{"formula": "CuCd5", "sg": "P4/mmm, tetragonal", "xc": "GGA-PBEsol", "N(E) within ~0.4 eV of EF [states/eV per atom]": 0.349}
{"formula": "VAgAu", "sg": "Cm, monoclinic", "case": "1/1 superlattice", "xc": "LAK", "N(E) within ~0.4 eV of EF [states/eV per atom]": 0.521}
{"formula": "IrGe", "sg": "Pnma, orthorhombic", "xc": "r²SCAN", "N(E) within ~0.4 eV of EF [states/eV per atom]": 0.484}
{"formula": "Ti2Al2N", "sg": "R-3m, rhombohedral", "xc": "r²SCAN", "volumetric mass density [g/cm³]": 3.784, "avg. NN distance rNN [Å]": 2.293, "lattice constant a [Å]": 2.972, "unit-cell edge length c [Å]": 28.17, "Al–neighbour distance averaged over the 10 closest atoms [Å]": 2.884}
{"formula": "CoPt2NiAl4", "sg": "Pmmm, orthorhombic", "xc": "MGGAC", "magnetization M [μB per atom]": 0.2}
{"formula": "Ba2ZrTiO6", "sg": "Cmcm", "case": "2 + 2 superlattice", "xc": "PET-OMat-S (machine-learned potential)", "volume per atom [Å^3/atom]": 14}
{"formula": "Sc6HfZr", "sg": "Pm", "case": "1 + 1 superlattice", "xc": "r²SCAN", "volume per atom [Å^3/atom]": 24}
{"formula": "cubic titanium disulfide", "sg": "Fd-3m, cubic", "xc": "GFN1-xTB (tight binding)", "volume per atom [Å^3/atom]": 19, "measured": "TiS2 (C2/m): volume 39.12 Å³/atom (diffraction)"}